Simulation summary

1. W₅Ta [P4/mmm, No. 123], biaxial ε∥ = -2%, (001) plane: DFT (r2SCAN) unit-cell parameter a 3.123 Å, c 9.769 Å, crystallographic density Dx 19.17 g/cm3, average nearest-neighbour interatomic distance 2.733 Å, shortest Ta–X distance (X in the first shell) 2.776 Å, longest Ta–neighbour distance in the first coordination sphere 2.776 Å
2. Sb2S2Se [R3m]: GW (G0W0@r²SCAN) theoretical minimum direct band gap 0.512 eV [experimental value: Sb2S2Se (alloy, Pnma): band gap 1.42 eV (film, optical transmission)]
3. Mo3RuIrPt [Amm2], at 12 GPa: revTPSS average DOS within approximately ±0.4 eV of the Fermi level 0.755 states/eV per atom
4. Ag₂P₂Se₇ [C2/m, No. 12]: DFT (PBEsol) E_form 0.2 eV atom⁻¹
5. Cu₂CdSiTe₄ [Aem2, No. 39]: BEEF-vdW average volume per atom 30 Å³/atom
6. In₄SbSe₃ [I4/mmm, No. 139], biaxial ε∥ = +1%, (001) plane: PET-OMAD-S (machine-learned potential) ΔE vs. the undeformed cell 1.725 meV atom⁻¹, average in-plane normal stress (+ tensile, − compressive) 1.073 GPa
7. RbPH [P1], on the lattice of CsPH: DFT (r2SCAN) bulk modulus K 6 GPa
8. H₃GaNF₃ [Aem2, No. 39], +2.25% (010) biaxial strain, out-of-plane dimension fixed: WC theoretical E_gap 5.4 eV
9. Mg₂PbHg₄S₇ [R3m, No. 160]: DFT (PBEsol) average volume per atom 26 Å³/atom
10. CdZn₃O₄ [P-4m2, No. 115], biaxial ε∥ = -2.25%, (001) plane: CHGNet 0.3.0 (machine-learned potential) average volume per atom 13 Å³/atom
11. Sr₄ZnCdSi₄O₂S₁₂ [P-4, No. 81]: DFT (r2SCAN) C33 79.66 GPa, C44 10.86 GPa, polycrystalline Poisson's ratio ν (Hill average) 0.326, polycrystalline P-wave velocity 4.712 km/s, shear sound speed (polycrystalline) 2.394 km/s, Debye temperature from elastic constants 281.0 K
12. VSnTeS₂Se [Cm, No. 8]: r²SCAN+rVV10 avg. NN distance at the V site (6 neighbors) 2.551 Å
13. MgMoF₆ [P-31c, No. 163], biaxial ε∥ = -1.6%, (0001) plane: DFT (r2SCAN) magnetic moment 0.2 Bohr magnetons per atom
14. Sc₂PtPdGa₂ [P-6m2, No. 187], using the Ti₂PtPdGa₂ cell parameters: DFT (PBEsol) average DOS within approximately ±0.2 eV of the Fermi level 0.572 states/eV per atom
15. CdSbO₂Cl [C2/m, No. 12]: hybrid DFT (HSE06) average O-site bond length (first coordination sphere) 2.366 Å
16. CaPbTe₂ [P4/mmm, No. 123], using the CaSnTe₂ cell parameters: PET-MAD-S 1.6 (machine-learned potential) bulk modulus K 48 GPa
17. L12 TiCo₃ [Pm-3m, No. 221], uniaxially strained by +0.8% along [111]: SOGGA11 magnetic moment 0.7 Bohr magnetons per atom
18. CaCoF5 [C2/m], -1% biaxial strain in the (001) plane: DFT (r2SCAN) unit-cell parameter a 7.486 Å, cell length b 8.134 Å, c 7.486 Å, crystallographic density Dx 3.225 g/cm3, average nearest-neighbour interatomic distance 1.930 Å, shortest Co–X distance (X in the first shell) 1.832 Å
19. HfSi3C4 [Amm2]: revTPSS harmonic mean of the directional hole effective masses 1.436 m_e
20. YTiF₆ [Fm-3m, No. 225], +1% (110) biaxial strain, out-of-plane dimension fixed: hybrid DFT (HSE06) magnetic moment 0.1 Bohr magnetons per atom
21. Sr₂InBiO₂Te₃ [Cm, No. 8]: DFT (PBEsol) E_form -1.4 eV atom⁻¹
22. GaPO₄ [C2/m, No. 12]: DFT (r2SCAN) E_form -2.0 eV atom⁻¹ [experimental value: GaPO4 (trigonal, P3121): formation enthalpy -1413 kJ/mol, or -2.441 eV/atom]
23. RuNi₅Cu₂ [P-6m2, No. 187]: DFT (r2SCAN) average DOS within approximately ±0.2 eV of the Fermi level 1.183 states/eV per atom, spin polarization P close to the Fermi level -62.97 %, largest on-site spin moment 0.781 Bohr magnetons
24. In4Al2Sb3As3 [P-4m2]: GAM theoretical E_gap 0.0 eV
25. V₇Ni [I4/mmm, No. 139]: DFT (PBEsol) bulk modulus K 205 GPa
26. Pt₄MgGa₅ [Cm, No. 8], uniaxially strained by +2% along [001]: r²SCAN+rVV10 average DOS within approximately ±0.2 eV of the Fermi level 0.245 states/eV per atom
27. CoNiPt₂ [P-6m2, No. 187]: AM05 average DOS within approximately ±0.2 eV of the Fermi level 1.318 states/eV per atom, spin polarization P close to the Fermi level -70.15 %, largest on-site spin moment 1.939 Bohr magnetons
28. Zn₃GaFeO₆ [R3m, No. 160]: PET-OMat-S (machine-learned potential) average volume per atom 12 Å³/atom
29. Li₂MnCl₄ [I-42m, No. 121], ↑↑ spin arrangement: revM06 theoretical E_gap 7.4 eV
30. MgLaIrGe₂ [I-4m2, No. 119], uniaxially strained by +3.6% along [001]: hybrid DFT (HSE06) average DOS within approximately ±0.2 eV of the Fermi level 0.319 states/eV per atom, ΔE vs. the undeformed cell 11.63 meV atom⁻¹, uniaxial stress σ (positive in tension) 5.133 GPa
31. RbCl₃ [R-3m, No. 166], using the KCl₃ cell parameters: hybrid DFT (HSE06) theoretical minimum direct band gap 4.321 eV
32. Hg4Se3S [Cm]: r²SCAN+D3(BJ) energy at which optical absorption first reaches 10 per micrometre 2.560 eV, refractive index n (λ = 589 nm) 3.423, extinction coefficient at 589 nm 0.172, refractive index n (λ = 193 nm) 1.151, extinction coefficient at 193 nm 1.961